Simulation summary

r2SCAN, from the optical spectrum run on SmZrSn [P4/nmm] finished: ω_p,intra = 1.85 eV
r2SCAN, for the best-conducting or the mean polarisation run on V-phase Sc2AlSi2 (remark: above a zero of ε1 at 0.62 eV that is too damped to count) finished: lowest plasmon energy for the most conductive or the average polarisation = 16.47 eV
r2SCANh run on xenotime-type DyAsO4 finished: atomic volume = 13 Å³ per atom [experimental value: volume 13.10 Å³/atom (diffraction)]
r2SCAN+rVV10 run on Ba5Bi3O [Pnma] finished: modulus of elasticity in shear = 13 GPa, tensile modulus = 34 GPa